Simulation summary

r2SCAN meta-GGA predicts that the Mg-V-Ru-Ir compound MgVRuIr in F-43m has a net magnetic moment of 0.00 μB/atom. Measurements on TaS2 (Fmm2) find a volume of 35.06 Å³/atom (diffraction). r2SCAN+rVV10 gives tantalum(IV) sulfide in P-62c a volume of 20.4 Å³/atom. r2SCAN meta-GGA predicts that K2BaAl3Si3 in P63/mcm has a calculated band gap of 0.00 eV. r2SCAN+U predicts that Ti5O6 in Cc (remark: the magnetic order is undecided) has a net magnetic moment of 0.18 μB/atom. r2SCAN meta-GGA predicts that the (10-12) surface of Y2HfN3 in P-3m1 (remark: on (10−12), N next to Y, H to N) has an energy of NH3's fragments side by side in r2SCAN of -1.00 eV. r2SCAN meta-GGA gives KLi₂TaSi₄O₁₂ in C2 a volume of 11.8 Å³/atom. HSE06 hybrid DFT gives La2AlP3 in Pnma a volume of 23.4 Å³/atom. r2SCAN meta-GGA predicts that the Mg-Zr-Rh compound Mg₂ZrRh₂ in I4/mmm has a density of 6.64 g/cm³, an energy above competing phases of 5 meV/atom, a cohesive energy of 4.67 eV/atom and a states at Fermi level of 0.37 per eV per atom. r2SCAN meta-GGA gives a neutral missing nitrogen atom in Y₂Zr₃N₆ (yttrium zirconium nitride) in C2/m (N-rich growth conditions) a formation energy of 2.93 eV. GGA-PBEsol predicts that silver niobium oxide in R3c has a shear modulus of 33 GPa and a Young's modulus of 91 GPa. HSE06+D3 gives TiIBr in R3m a volume of 28.5 Å³/atom. r2SCAN+rVV10 gives K4Na14Ba9O18 in C2/m a calculated band gap of 3.02 eV. r2SCAN meta-GGA gives the (331) surface plane of Sc-Ru-Ga compound ScRu₂Ga in Fm-3m a work function of 3.92 eV. the study of adsorption in the RPA (on RPBE's orbitals and structures) gives the (101) surface plane of Ni₃GaSi₅ (nickel gallium silicide) in Imm2 (sites: 2) an energy of CO on one atom less that at its best other site, in the RPA of -0.06 eV. r2SCAN+U+rVV10 gives Ni(HNO₃)(NO₃)₂ in Cc a formation energy of -0.55 eV/atom. r2SCAN meta-GGA gives B31 nickel monosilicide a net magnetic moment of 0.00 μB/atom.